Simulation summary

Task: estimate the DFT (r2SCAN) result for MgCoNbO4 (space group P4122).
Answer: maximum local spin moment 2.560 μ_B

Q: What does DFT (PBE) give for V4Ni2C (space group Fd-3m)?
A: The maximum local spin moment is 0.000 μ_B.

Q: What does DFT (r2SCAN) give for Ni2SbAsO6 (space group Cmcm)?
A: The maximum local spin moment is 1.680 μ_B.

Q: What does DFT (r2SCAN) give for MnNiPt2O6 (space group Pbam)?
A: The maximum local spin moment is 3.410 μ_B.

Q: What does PBE+U give for Mg2CrGaO5 (space group P63/mmc)?
A: The maximum local spin moment is 3.040 μ_B.

Q: What does PBE+U give for LiCoF4 (space group P21/c) (spins ferromagnetic)?
A: The maximum local spin moment is 3.208 μ_B.
Measurements on LiCoF4 (P21/c) find an ordered moment of 3.62 μB (for Co, at 2 K, by neutron diffraction, on a powder).

Task: estimate the hybrid DFT (HSE06) result for Ti3CrN4 (space group Pm-3m).
Answer: maximum local spin moment 2.669 μ_B

Q: What does hybrid DFT (HSE06) give for rokühnite (H4FeO2Cl2) (biaxially strained by +1.5% in the (010) plane)?
A: The maximum local spin moment is 3.410 μ_B.